Within HSEsol, a (010) slab of Mg5Rh6Bi (about 13 Å thick ({110} on the underlying cubic axes), with Cd for the outermost Mg) is found to have a computed band gap of 0.0 eV.

Within HISS+SOC, a (010) slab of Ca2PdAu (about 9 Å thick (on the ordered crystal's own axes), with Pt for the outermost Au) is found to have a computed band gap of 0.0 eV.

A (100)-oriented surface of RhGa3 (P42/mnm) (6.5 Å film) was studied in DFT (r2SCAN), where its computed band gap equals 0.0 eV.

Within vdW-DF-cx, Ti4Mn3Ir (Pmmm) is found to have a computed band gap of 0.0 eV.

Within HSEsol, a (100) slab of MgYAl4 (about 9 Å thick ({11-20} on the underlying hexagonal axes), with Ag for the outermost Mg) is found to have a computed band gap of 0.0 eV.

A (100)-oriented surface of InPO4 (I-4) (7.8 Å film) was studied in hybrid DFT (HSE06), where its computed band gap equals 5.2 eV. In experiments on bulk InPO4 (Cmcm), the band gap is 3.8 eV.

CsRbBa2AsSb (P4mm) was studied in RS-DDH, where its computed band gap equals 1.4 eV.

A (10-10)-oriented surface of Sn3BiTe4 (R-3m) (5.3 Å film) was studied in hybrid DFT (HSE06), where its computed band gap equals 0.0 eV.

Within r²SCAN+SOC, NbSnS2Se2 (P-1) is found to have a computed band gap of 0.0 eV.

The (11-20) surface of PdGaO2 (R-3m) (4.4 Å film) was studied in hybrid DFT (HSE06), where its computed band gap equals 0.0 eV.

Within vdW-DF3-opt2, HfZrCu6 (R-3) is found to have a computed band gap of 0.0 eV.

Within hybrid DFT (HSE06), a (100)-oriented surface of Sr2CaAu2 (P4/mbm) (12.1 Å film) is found to have a computed band gap of 0.0 eV.

Within DFT (PBEsol), Hf4Pd2Ag5Au (I4mm) is found to have a computed band gap of 0.0 eV.

La6AgAuO12 (C2/m) was studied in hybrid DFT (HSE06), where its computed band gap equals 2.5 eV.

Within hybrid DFT (HSE06), a (001)-oriented surface of Ca2W2N5 (C2/m) (17.1 Å film) is found to have a computed band gap of 0.0 eV.

Within hybrid DFT (HSE06), Sr2AcYO4I2 (Amm2) is found to have a computed band gap of 4.3 eV.

The (311) surface of Pt (Fm-3m) (7.1 Å film) was studied in HSE12s, where its computed band gap equals 0.0 eV. As measured, bulk Pt (Fm-3m) has a band gap of 0 eV (a metal, no gap).

A (010)-oriented surface of Sr2Zn3O5 (Immm) (6.3 Å film) was studied in hybrid DFT (HSE06), where its computed band gap equals 2.6 eV.

Within GAM, a (110)-oriented surface of Rh3Co7 (Amm2) (7.8 Å film) is found to have a computed band gap of 0.0 eV.

Within DFT (r2SCAN), the (11-20) surface of RbCaCO3F (P-6m2) (5.1 Å film) is found to have a computed band gap of 4.6 eV.

Cs2MnBr6 (Fm-3m) was studied in DFT (r2SCAN), where its computed band gap equals 0.7 eV.

A two-dimensional structure of Nb2WMo2S10 (Cm) (2 layers) was studied in OFR2, where its computed band gap equals 0.0 eV.

A (11-20)-oriented surface of InAu2Sb (P-6m2) (8.6 Å film) was studied in sX-LDA, where its computed band gap equals 0.0 eV.

A (110) slab of YZr2Ga (about 8 Å thick (on the ordered crystal's own axes)) was studied in hybrid DFT (HSE06), where its computed band gap equals 0.0 eV.

Within hybrid DFT (HSE06), In2Al2GaP3S3 (Pmm2) is found to have a computed band gap of 2.3 eV.

Within r²SCAN+D3(BJ)-ATM, Sn2AgAu3In2Bi2 (P3m1) is found to have a computed band gap of 0.0 eV.

Within optB86b-vdW, LaZn2In (Pmma) is found to have a computed band gap of 0.0 eV.

Within hybrid DFT (HSE06), a (100)-oriented surface of BeAg2SnSe4 (I-4) (14.7 Å film) is found to have a computed band gap of 0.0 eV.

Within DFT (PBEsol), a (010)-oriented surface of TiPtGe2 (Pmc21) (19.3 Å film) is found to have a computed band gap of 0.0 eV.

Within DFT (r2SCAN), a (100)-oriented surface of Ga6Sn (P4/nbm) (8.6 Å film) is found to have a computed band gap of 0.0 eV.

ZrPtSi (P63mc) was studied in hybrid DFT (HSE06), where its computed band gap equals 0.0 eV.

The (100) surface of NbPt (Pmma) (9.2 Å film) was studied in hybrid DFT (HSE06), where its computed band gap equals 0.0 eV. Experimentally, bulk NbPt (phase not stated) has a band gap of 0 eV (a metal, no gap).